cubic LiCs2SbI6 (Fm-3m), -1.5% (001) biaxial strain / HSE06@PBE / computed energy band gap: 2.18 eV
baddeleyite-type TiO2 (P2_1/c) / SevenNet-0 (machine-learned potential) (remark: without LO-TO splitting) / highest-frequency Γ mode without LO–TO splitting: 751 cm-1; vs expt.: TiO2 (rutile, P42/mnm): highest zone-centre phonon = 826 cm⁻¹ (single crystal, B2g mode)
monoclinic ordered Sn0.5Si0.5O2 (P2), +2.4% (100) biaxial strain / MACE-MPA-0 (machine-learned potential) / elastic strain energy: 3.278 meV per atom / half-trace of the in-plane stress tensor (compression negative): 1.459 GPa
Ti2NbVO8 (Cmm2), +1.2% uniaxial strain along [010] / DFT (PBE) / maximum atom-resolved spin moment: 1.253 Bohr magnetons / elastic strain energy: 1.330 meV per atom / uniaxial stress σ (positive in tension): 3.178 GPa
orthorhombic HfAl2PbO6 (Imm2) / DFT (PBE) / effective mass of electrons: 1.14 m_e
tetragonal MoSiC2 (P-4m2) / r2SCAN meta-GGA / density of states within about 0.2 eV of the Fermi energy: 0.684 states/eV per atom / Fermi velocity averaged over the Fermi surface: 3.822 10⁵ m/s
tetragonal Ti2PbEuO6 (I-42m) / DFT-LDA / formation energy: -3.10 eV/atom
rhombohedral AlInCdO4 (R3m), +1.5% (0001) biaxial strain / DFT-LDA / computed minimum direct band gap: 1.160 eV
BaSrF2Br2 (R-3m) / vdW-DF-C09 / computed minimum direct band gap: 2.845 eV
tetragonal FeSrNO2 (P4/mmm), -2% (001) biaxial strain / DFT (PBE) / out-of-plane strain ε⊥ for the (001) orientation: 1.154 %
InAl3NAs3 (Cm), +1% biaxial strain in the (001) plane / CHGNet 0.3.0 (machine-learned potential) / elastic strain energy: 0.438 meV per atom / half-trace of the in-plane stress tensor (compression negative): 0.333 GPa
Al3Cu2 (P-3m1) / DFT (PBE) / ρ: 4.621 g/cc / nearest-neighbor distance averaged over all atoms: 2.475 angstrom / a-axis length: 4.139 angstrom / unit-cell edge length c: 5.040 angstrom / average Cu-site bond length (11 nearest neighbors): 2.635 angstrom; vs expt.: a = 4.106, c = 5.094 Å (powder)
Ga3P2As (P3m1) / r2SCAN+D3(BJ) / low-frequency dielectric constant: 11.8
cubic Co3VN (Pm-3m), +0.5% (001) biaxial strain / DFT (PBEsol) / magnetic moment: 0.94 μ_B/atom
FePb2TaSe6 (Fm-3m) / r2SCAN meta-GGA (remark: doubtful: it includes the strain energy of another functional's geometry) / formation energy: -0.31 eV/atom
tetragonal AlLiO2 (P4_12_12), -0.8% (001) biaxial strain / r2SCAN meta-GGA / computed minimum direct band gap: 5.521 eV
Co2SiGe (P4/mmm), +2% uniaxial strain along [110], other dimensions held / DFT (PBEsol) / computed energy band gap: 0.00 eV
HfMo2N3 (P-3m1) / SevenNet-l3i5 (machine-learned potential) / elastic stiffness constant C44: 93.56 GPa
orthorhombic OsGdEr2Ge3 (Cmcm) / PBE+U / a-axis length: 4.178 angstrom / b: 10.45 angstrom / unit-cell edge length c: 13.39 angstrom
hexagonal Zn3S2Se (P6_3mc) / WC / ΔE relative to the P3m1 ordered structure (33% unlike pairs): 0.046 meV per atom
B-α SnCsI3, under uniaxial strain of +0.8% in the [001] direction / PET-OMAD-S (machine-learned potential) / elastic strain energy: 0.366 meV per atom / uniaxial stress σ (positive in tension): 0.305 GPa
orthorhombic Mo2C, under an applied pressure of 2.5 GPa / DFT-LDA / a-axis length: 4.679 angstrom / b: 5.951 angstrom / unit-cell edge length c: 5.136 angstrom / ρ: 9.471 g/cc / nearest-neighbor distance averaged over all atoms: 2.071 angstrom / smallest first-neighbour distance of carbon: 2.071 angstrom; vs expt.: Mo2C (Pbcn): a = 4.737, b = 6.032, c = 5.202 Å (powder XRD, on the paper's own axes); Mo2C (α, Pbcn) at ambient pressure: density = 8.9 g/cm³
tetragonal ordered TiGaSn0.5Ge0.5 (P4mm), -1.2% (001) biaxial strain / DFT (PBEsol) / a-axis length: 3.986 angstrom / unit-cell edge length c: 6.526 angstrom / ρ: 6.831 g/cc / nearest-neighbor distance averaged over all atoms: 2.647 angstrom / smallest first-neighbour distance of tin: 2.602 angstrom / longest Sn bond length in the first coordination shell: 2.872 angstrom
tetragonal NdLaNa2O4 (I-4m2), under uniaxial strain of +2% in the [110] direction / DFT (PBEsol) / average volume per atom: 15.5 Å³/atom